Relaxed structures from a DFT study of Cu on Ti's site in BaTiO3 (P4mm)

They can include metastable forms and reference structures, such as a clean host or a free molecule. Learned potentials proposed many of the starting structures, and made any amorphous part.

A periodic cell (Ba12CuO36Ti11, charge +1, net moment 2 μB), relaxed in HSE06 with forces of up to 0.15 eV/Å left:
60
Lattice="-3.972 -7.944 -4.1134 3.972 -7.944 4.1134 -7.944 3.972 4.1134" pbc="T T T"
O -3.527 -5.952 -2.553
Ti -6.194 -5.953 -2.179
O -1.978 -11.898 -2.01
O -3.946 -9.91 -2.013
O -5.901 -7.859 -1.991
O -7.961 -5.931 -2.014
O -1.875 -8.021 -1.898
O -1.881 -3.903 -1.892
Cu -1.751 -5.968 -1.784
Ba -3.948 -7.959 -0.035
Ba -7.98 -3.957 0.009
Ba -3.953 -3.96 -0.023
O -2.023 -13.881 0.132
O -5.945 -9.921 0.055
O -5.884 -5.968 0.081
O -9.923 -5.927 0.117
O -5.925 -1.994 0.127
O -1.993 -1.964 0.15
O -2.019 -9.949 0.202
O -1.989 -5.974 0.16
Ti -6.014 -9.938 1.818
Ti -5.967 -5.958 1.902
Ti -9.971 -5.911 1.923
Ti -5.947 -1.989 1.935
Ti -2.012 -2.001 1.947
Ti -2.038 -9.942 1.991
Ti -2.011 -5.982 1.988
O -5.952 -11.867 2.124
O -7.908 -9.921 2.091
O 0.017 -9.947 2.117
O -5.923 -7.999 2.119
O -1.982 -7.957 2.141
O 1.988 -7.922 2.108
O -7.859 -5.982 2.059
O -3.934 -5.982 2.118
O -0.001 -5.956 2.11
O -5.894 -4.001 2.088
O -1.982 -3.95 2.105
O -7.793 -1.996 2.113
O -3.931 -1.958 2.108
O -5.926 0.039 2.095
O -1.931 -11.971 2.155
O -3.983 -9.954 2.181
Ba -0.018 -7.955 4.046
Ba 3.886 -8.008 4.027
Ba -8.026 -7.86 4.012
Ba -0.015 -3.969 4.031
Ba -4.017 -7.955 4.096
Ba -7.905 -4.01 4.114
Ba -4.016 -3.989 4.062
Ba -7.911 0.006 4.124
Ba -4.011 0.004 4.083
O -2.005 -5.947 4.219
O -5.953 -5.989 4.257
O -5.943 -1.986 4.26
O -6.495 -9.923 4.675
Ti -2.099 -5.97 6.034
Ti -6.024 -6.033 6.068
Ti -5.986 -2.005 6.061
O -3.933 -5.933 6.206

A periodic cell (Ba12CuO36Ti11, charge +1), relaxed in DD-RSH-CAM with forces of up to 0.14 eV/Å left:
60
Lattice="-3.972 -7.944 -4.1134 3.972 -7.944 4.1134 -7.944 3.972 4.1134" pbc="T T T"
Ti -6.147 -5.964 -2.178
O -1.979 -11.891 -2.004
O -3.974 -9.916 -2.029
O -1.932 -8.004 -1.982
O -5.949 -7.855 -2.018
O -3.747 -6.033 -2.019
O -7.949 -5.92 -2.028
Ba -3.961 -7.941 -0.08
Ba -3.939 -4.028 -0.08
Ba 0.016 -15.819 0.02
Ba -7.982 -3.952 -0.007
O -1.993 -13.864 0.145
O -5.972 -9.908 0.055
O -9.93 -5.95 0.128
O -5.95 -5.962 0.128
O -5.959 -1.998 0.124
O -1.966 -1.981 0.088
O -1.976 -9.946 0.179
O -1.956 -5.995 0.197
Ti -6.038 -9.949 1.822
Ti -6.002 -6.026 1.919
Ti -9.943 -5.949 1.912
Ti -5.941 -2.08 1.91
Ti -1.971 -2.05 1.901
Ti -2.07 -9.975 1.96
Ti -2.067 -6.053 1.982
O -1.949 -11.926 2.136
O -5.957 -11.82 2.107
O -7.879 -9.88 2.098
O -3.936 -9.923 2.105
O 0.092 -9.943 2.137
O -5.922 -7.928 2.105
O -1.96 -7.929 2.148
O 2.006 -7.908 2.117
O -7.906 -5.981 2.091
O -3.941 -5.962 2.108
O 0.054 -5.929 2.131
O -5.931 -3.95 2.098
O -1.99 -3.899 2.085
Cu -9.877 -2.053 2.063
O -7.91 -2.025 2.118
O -3.991 -1.948 2.073
O -9.899 -0.257 2.08
O -5.97 0.081 2.087
Ba -4 -3.967 4.034
Ba -7.981 -0.04 4.034
Ba -4.003 -0.004 4.043
Ba -7.912 -7.956 4.145
Ba -4.035 -7.984 4.128
Ba -0.04 -7.961 4.088
Ba -7.976 -3.973 4.054
Ba -0.031 -3.957 4.053
O -2.016 -5.921 4.24
O -5.944 -5.933 4.291
O -5.958 -1.957 4.271
O -5.935 -9.971 4.366
Ti -2.101 -6.011 6.044
Ti -6.002 -5.731 6.087
Ti -6.039 -1.883 6.061
O -3.976 -5.942 6.237

A periodic cell (Ba12CuO36Ti11, charge +1, net moment 4 μB), relaxed in DD-RSH-CAM with forces of up to 0.11 eV/Å left:
60
Lattice="-3.972 -7.944 -4.1134 3.972 -7.944 4.1134 -7.944 3.972 4.1134" pbc="T T T"
Ti -6.125 -5.984 -2.181
O -1.974 -11.932 -2.017
O -3.944 -9.925 -2.01
O -1.991 -7.963 -2.022
O -5.885 -7.843 -1.997
O -7.931 -5.93 -2.012
O -3.887 -5.946 -1.978
O -2.005 -3.995 -2.037
Cu -1.881 -5.961 -1.936
Ba -3.984 -7.977 -0.002
Ba -7.94 -3.981 -0.017
Ba -3.976 -3.965 -0.002
O -2.001 -13.89 0.135
O -5.954 -9.922 0.099
O -1.958 -5.965 0.103
O -9.934 -5.946 0.13
O -5.946 -1.987 0.143
O -1.978 -1.975 0.144
O -1.978 -9.947 0.154
O -5.961 -5.958 0.16
Ti -6.026 -9.974 1.875
Ti -2.037 -9.993 1.943
Ti -2.043 -6.029 1.934
Ti -10.003 -5.911 1.916
Ti -2.025 -2.051 1.938
Ti -5.992 -2.046 1.944
Ti -6.022 -6.014 1.952
O -1.927 -11.925 2.123
O -5.937 -11.837 2.145
O -7.89 -9.919 2.104
O -3.909 -9.929 2.105
O 0.032 -9.929 2.1
O 1.997 -7.988 2.095
O -5.926 -7.937 2.136
O -1.963 -7.903 2.1
O -7.904 -5.962 2.104
O -3.904 -5.956 2.092
O 0.04 -5.953 2.094
O -5.923 -3.941 2.107
O -1.97 -3.925 2.089
O -7.861 -1.983 2.138
O -3.933 -1.952 2.101
O -5.94 0.062 2.099
Ba -0.024 -7.97 4.048
Ba -7.987 -7.929 4.05
Ba -0.028 -3.979 4.04
Ba -3.973 -7.952 4.09
Ba -7.949 -3.986 4.075
Ba -4.009 -3.988 4.064
Ba -7.967 0.007 4.056
Ba -4.008 -0.005 4.07
O -5.959 -5.96 4.228
O -1.991 -5.94 4.24
O -5.928 -9.923 4.325
O -5.941 -1.979 4.254
Ti -2.073 -6.015 6.045
Ti -6.04 -5.937 6.029
Ti -6.03 -1.934 6.043
O -3.932 -5.95 6.207
Ba -4.036 -3.982 8.15

A periodic cell (Ba12CuO36Ti11, net moment 1 μB), relaxed in DD-RSH-CAM with forces of up to 0.11 eV/Å left:
60
Lattice="-3.972 -7.944 -4.1134 3.972 -7.944 4.1134 -7.944 3.972 4.1134" pbc="T T T"
Ti -6.1 -5.963 -2.179
O -1.979 -11.943 -2.019
O -3.941 -9.943 -2.011
O -1.984 -8.022 -2.036
O -5.874 -7.853 -1.996
O -3.951 -5.952 -2.012
O -7.923 -5.933 -1.993
Ba -3.971 -7.958 0.003
Ba -7.933 -3.963 -0.022
Ba -3.968 -3.965 0.014
Ba -0.037 -3.977 -0.036
O -2.002 -13.889 0.134
O -5.932 -9.909 0.064
O -9.93 -5.957 0.101
O -5.922 -1.997 0.141
O -1.952 -9.943 0.152
O -5.944 -5.953 0.168
O -1.975 -1.973 0.169
O -1.995 -5.963 0.261
Ti -6.048 -9.954 1.886
Ti -2.027 -9.944 1.949
Ti -9.992 -5.903 1.91
O -7.915 -9.922 2.024
Ti -6.004 -5.981 1.96
Ti -2.039 -5.995 2.014
Ti -6.002 -2.017 1.951
Ti -2.019 -2.032 1.982
O -5.945 -11.858 2.133
O -1.9 -11.949 2.129
O 1.985 -11.845 2.083
O -3.881 -9.947 2.065
O 0.039 -9.911 2.111
O -5.929 -7.956 2.129
O 1.997 -7.913 2.102
O -7.902 -5.972 2.097
O 0.019 -5.956 2.126
O -5.919 -3.963 2.11
O -1.982 -3.939 2.137
Cu -9.82 -1.986 2.128
O -7.828 -1.982 2.091
O -3.915 -1.953 2.116
O -5.934 0.039 2.103
O -1.97 -7.952 2.153
O -3.949 -5.967 2.159
O -5.945 -9.941 3.961
Ba -8.001 -7.938 4.022
Ba -3.977 -7.965 4.088
Ba -0.007 -7.969 4.067
Ba -7.972 -3.976 4.07
Ba -4.019 -3.98 4.081
Ba -0.015 -3.967 4.058
Ba -4.003 -0.005 4.081
O -5.974 -5.953 4.229
O -5.984 -1.982 4.226
O -1.986 -5.948 4.271
Ti -6.044 -6.009 6.036
Ti -6.046 -1.983 6.03
Ti -2.071 -6.001 6.076
O -3.927 -5.938 6.218
Ba -4.039 -3.982 8.153

A periodic cell (Ba12CuO36Ti11, charge +1, net moment 2 μB), relaxed in DD-RSH-CAM with forces of up to 0.12 eV/Å left:
60
Lattice="-3.972 -7.944 -4.1134 3.972 -7.944 4.1134 -7.944 3.972 4.1134" pbc="T T T"
O -3.521 -5.947 -2.673
Ti -6.214 -5.958 -2.164
O -1.982 -11.897 -2.013
O -3.94 -9.904 -2.017
O -5.899 -7.838 -1.989
O -7.974 -5.926 -2.005
O -1.883 -8.025 -1.907
O -1.891 -3.913 -1.901
Cu -1.713 -5.977 -1.745
O -5.944 -9.917 0.043
Ba -3.95 -7.967 -0.024
Ba -7.98 -3.957 0.009
Ba -3.957 -3.957 -0.01
O -5.881 -5.963 0.083
O -9.935 -5.92 0.119
O -5.906 -1.997 0.123
O -2.018 -13.873 0.156
O -2.017 -9.944 0.222
O -2.007 -5.977 0.212
O -1.991 -1.973 0.155
Ti -6.024 -9.939 1.8
Ti -9.999 -5.888 1.922
Ti -5.972 -5.949 1.904
Ti -5.948 -1.985 1.929
Ti -2.043 -9.946 2.008
Ti -2.026 -5.997 2.01
Ti -2.035 -2.025 1.955
O -5.955 -11.855 2.113
O 0.029 -9.955 2.117
O -7.891 -9.913 2.089
O -5.913 -8 2.104
O 1.987 -7.896 2.108
O -7.838 -5.968 2.05
O -3.928 -5.986 2.136
O 0.009 -5.95 2.116
O -5.874 -4.005 2.083
O -1.978 -3.936 2.118
O -7.75 -1.999 2.092
O -3.917 -1.955 2.112
O -5.918 0.043 2.09
O -1.932 -11.974 2.16
O -3.974 -9.952 2.177
O -1.975 -7.963 2.156
Ba -0.008 -7.961 4.044
Ba 3.859 -8.04 3.998
Ba -8.047 -7.821 3.976
Ba -0.01 -3.966 4.034
Ba -4.012 -7.953 4.091
Ba -7.897 -4.014 4.12
Ba -4.03 -4 4.077
Ba -7.909 -0.003 4.13
Ba -4.023 0.011 4.097
O -2 -5.946 4.233
O -5.957 -5.998 4.268
O -5.938 -1.98 4.261
O -6.535 -9.92 4.626
Ti -2.09 -5.979 6.04
Ti -6.021 -6.071 6.073
Ti -6.006 -2.004 6.056
O -3.927 -5.947 6.203

A periodic cell (Ba12CuO36Ti11, net moment 3 μB), relaxed in HSE06 with forces of up to 0.11 eV/Å left:
60
Lattice="-3.972 -7.944 -4.1134 3.972 -7.944 4.1134 -7.944 3.972 4.1134" pbc="T T T"
Ti -6.093 -5.957 -2.177
O -1.976 -11.929 -2.015
O -3.938 -9.941 -2.007
O -1.979 -8.018 -2.001
O -5.861 -7.849 -1.991
O -3.904 -5.951 -2.034
O -7.917 -5.928 -1.993
Ba -3.96 -7.955 -0.012
Ba -7.953 -3.967 -0.017
Ba -3.957 -3.975 0.001
Ba -0.052 -3.988 -0.03
O -1.995 -13.883 0.128
O -5.933 -9.902 0.068
O -1.935 -9.948 0.136
O -9.932 -5.954 0.098
O -5.925 -5.945 0.147
O -5.925 -1.997 0.138
O -1.98 -1.985 0.156
O -1.99 -5.961 0.259
Ti -6.061 -9.897 1.91
Ti -2.029 -9.948 1.945
Ti -10.006 -5.913 1.926
Ti -6.019 -2.029 1.949
O -7.927 -9.891 2.019
Ti -6.004 -5.972 1.95
Ti -2.045 -6.007 2.019
Ti -2.037 -2.041 1.984
O -1.891 -11.939 2.132
O 1.977 -11.886 2.055
O -5.943 -11.825 2.146
O -3.866 -9.929 2.056
O 0.05 -9.912 2.12
O -5.923 -7.934 2.107
O 2.004 -7.913 2.106
O -7.884 -5.965 2.092
O 0.021 -5.946 2.14
O -5.916 -3.949 2.114
O -1.985 -3.931 2.146
Cu -9.852 -1.998 2.063
O -7.868 -1.983 2.075
O -3.922 -1.94 2.122
O -5.946 0.042 2.108
O -1.958 -7.948 2.159
O -3.946 -5.964 2.165
O -5.939 -10.12 3.935
Ba -7.972 -7.953 4.034
Ba -4.013 -7.989 4.078
Ba -0.004 -7.965 4.075
Ba 3.92 -7.941 4.06
Ba -7.976 -3.974 4.075
Ba -4.017 -3.975 4.097
Ba -0.014 -3.956 4.073
Ba -4.009 0.006 4.078
O -5.967 -5.946 4.231
O -5.994 -1.974 4.216
O -1.988 -5.926 4.287
Ti -6.04 -6.004 6.04
Ti -6.045 -1.978 6.036
Ti -2.08 -6.032 6.098
O -3.938 -5.947 6.231
